Q: What does r2SCAN+rVV10 give for SnGe3Se2Te2 (R3m) (-2.25% uniaxial strain along [1-100])?
A: The average volume per atom is 26.0 Å³ per atom.

Task: estimate the DFT (LDA) result for NbCoSe₂ (P4̄m2, #115).
Answer: average volume per atom 19.6 Å³ per atom

Q: What does r2SCAN+SOC give for V₂Re₇ (P3̄m1, #164) (-1.6% biaxial strain in the (0001) plane)?
A: The average volume per atom is 14.1 Å³ per atom.

Q: What does DFT-PBEsol give for CaCoGe (P4/nmm, #129) (at 9 GPa)?
A: The average volume per atom is 16.5 Å³ per atom.

Q: What does PET-MAD-S 1.6 (machine-learned potential) give for In3Ga3PSb5 (Pmm2)?
A: The average volume per atom is 24.7 Å³ per atom.

Q: What does PET-OMat-S (machine-learned potential) give for Pt3Ir2CuAl6 (Cmmm)?
A: The average volume per atom is 14.2 Å³ per atom.

Task: estimate the DFT-r2SCAN result for CdInGaGeN₄ (I4̄, #82) (-3% uniaxial strain along [100]).
Answer: average volume per atom 13.2 Å³ per atom

Task: estimate the MS-PBEl result for Ag (Fm-3m).
Answer: average volume per atom 17.2 Å³ per atom
As measured, it has a volume of 16.87 Å³/atom (diffraction).